Computed values

When Na2Li2BaP2 (R-3m, rhombohedral) is calculated with DFT (PBEsol), the harmonic average of the effective mass of holes over crystal directions is 0.440 mₑ, the Voigt–Reuss–Hill shear modulus is 27.06 GPa, the isotropic Young's modulus in the Voigt–Reuss–Hill (VRH) scheme is 64.89 GPa, the elastic constant C11 is 79.71 GPa and the elastic constant C12 is 17.94 GPa. We ran DFT-LDA on cadmium silicon diphosphide chalcopyrite ((100) biaxial strain, ε = +1%) and found that its computed Eg (direct) is 1.292 eV. Experimentally, unstrained CdSiP2 (chalcopyrite, I-42d) has a smallest direct gap of 2.65 eV (293 K, thermoreflectance). We ran HSE06 hybrid DFT on Zr3Nb3Ir2 (R32, rhombohedral) and found that its computed energy band gap is 0.00 eV. When AgNiSn (P4/nmm) is calculated with SCAN (remark: doubtful: it includes the strain energy of another functional's geometry), the formation energy is 0.01 eV/atom. When RhAsSe (P2_13, cubic) ((111) biaxial strain, ε = -1.5%) is calculated with r2SCAN meta-GGA, the average volume per atom is 17.4 A^3/atom. When BaPt4In (F-43m, cubic) is calculated with LDA (VWN), the DOS within ~0.2 eV of EF is 0.313 states/eV per atom. We ran r2SCAN+rVV10 on Sr2Cu2ZnO2Se2 (I4/mmm, tetragonal) and found that its average volume per atom is 16.5 A^3/atom. We ran MACE-MPA-0 (machine-learned potential) on CsRbIn2O4 (I-4, tetragonal) and found that its elastic constant C44 is 18.07 GPa, its highest Gamma-point phonon wavenumber of the calculated cell is 631.0 cm-1, its Poisson's ratio (Hill) is 0.345, its speed of sound (longitudinal, polycrystalline) is 3.402 km/s, its polycrystalline transverse sound velocity is 1.653 km/s and its Debye temperature from elastic constants is 199.7 K. We ran rVV10 on In3GaTe2S2 (Cm) and found that its formation energy is -0.43 eV/atom. We ran r2SCAN meta-GGA on B8 baria and found that its compression modulus is 75 GPa. When BaO (halite, Fm-3m) is measured, the bulk modulus is 66.2 GPa (isothermal). We ran DFT (PBEsol) on TiNbMoIr (F-43m, cubic) and found that its average volume per atom is 15.4 A^3/atom. When Gd3ZrO (P-4m2, tetragonal) (-1.5% [001] uniaxial strain) is calculated with LDA+U, the magnetic moment is 0.00 Bohr magnetons per atom. When SiSn (Imm2) (-3% uniaxial strain along [001]) is calculated with r2SCAN meta-GGA, the average volume per atom is 28.2 A^3/atom. We ran HSE12s on ScTiN (P-6m2, hexagonal) and found that its DOS within ~0.2 eV of EF is 0.281 states/eV per atom, its Voigt–Reuss–Hill shear modulus is 97.61 GPa, its isotropic Young's modulus in the Voigt–Reuss–Hill (VRH) scheme is 238.9 GPa, its elastic constant C11 is 340.5 GPa, its elastic constant C12 is 90.38 GPa and its elastic constant C13 is 37.46 GPa. When Nb5Ni (Cmmm, orthorhombic) (under 10 GPa pressure) is calculated with r2SCAN meta-GGA, the lowest zone-centre optic mode frequency (negative when imaginary) is 106.6 cm-1. When BaCu2Ni (R3m, rhombohedral) is calculated with HSE06 hybrid DFT, the computed energy band gap is 0.00 eV. We ran SOGGA11-X on ordered MgAs0.5P3.5 (P1, triclinic) and found that its computed Eg (direct) is 2.820 eV. We ran rigid-ion Morse (force field) on ZrGe2O6 (P-31m, trigonal) (shear strain of +4.5% between the [11-20] and [0001] directions) and found that its strain energy per atom is 11.88 meV/atom and its shear stress τ is 8.160 GPa. When Sr2LaTaO6 (C2/m, monoclinic) (keeping the Ba2LaTaO6 lattice) is calculated with DD-r2SCANH, the computed energy band gap is 6.09 eV. We ran PBEsol+D3(BJ) on Sr2IrH5 (I4mm) (+1.2% uniaxial strain along [001]) and found that its strain energy per atom is 0.505 meV/atom and its uniaxial stress (+ tensile, − compressive) is 1.048 GPa. We ran r2SCAN meta-GGA on VFeCoSi (F-43m, cubic) and found that its magnetic moment is 0.50 Bohr magnetons per atom. When VFeCoSi (alloy, Fm-3m) is measured, the saturation moment per atom is 0.525 μB (film, 10 K, saturation magnetisation). We ran PET-MAD-S 1.6 (machine-learned potential) on KIF2 (P63/mmc) (-1.5% biaxial strain in the (10-10) plane) (remark: without LO-TO splitting) and found that its highest-frequency Γ mode without LO–TO splitting is 489 cm-1. We ran DFT (PBEsol) on RbLi2Bi (Fm-3m, cubic) and found that its electron effective mass is 0.06 mₑ. We ran HISS on ferroelectric lithium metatantalate (R3c, rhombohedral) and found that its computed Eg (direct) is 6.282 eV. When it is measured, the smallest direct gap is 4.9 eV (298 K).